Computed values

[GGA-PBEsol] Mo4Te3SSe4, sheet (remark: doubtful): ionization energy = 5.01 eV
[r2SCAN+rVV10] rhombohedral molybdenum(IV) sulfide, ultrathin sheet, 1 ML: ionization energy = 6.13 eV; vs experimental value: MoS2 (2H monolayer, P63/mmc): ionisation energy = 6.02 eV (monolayer, UPS)
[PW91] TaNbAsP (space group Imm2, no. 44), (0 1 0) surface plane, film thickness 3.4 Å: ionization energy = 4.89 eV
[GGA-PBEsol] AsSbSTe2, ultrathin sheet, biaxially strained in-plane by +1.5% (remark: doubtful): ionization energy = 5.87 eV
[GGA-PBE] orthorhombic perovskite lanthanum scandate, (1 0 0) surface plane, film thickness 11.5 Å: ionization energy = 5.44 eV
[GGA-PBE] β-tin(IV) nitride (space group P63/m, no. 176), (0001) surface plane, film thickness 6.9 Å: ionization energy = 5.80 eV; vs experimental value: Sn3N4 (Fd-3m): ionisation energy = 5.9 eV (film)
[HSE06@PBE] AlBN2 (space group R3m, no. 160), (11-20) surface plane, film thickness 4.3 Å: ionization energy = 5.74 eV
[GGA-PBEsol] Sb4SSeTe4, ultrathin sheet (remark: doubtful): ionization energy = 5.58 eV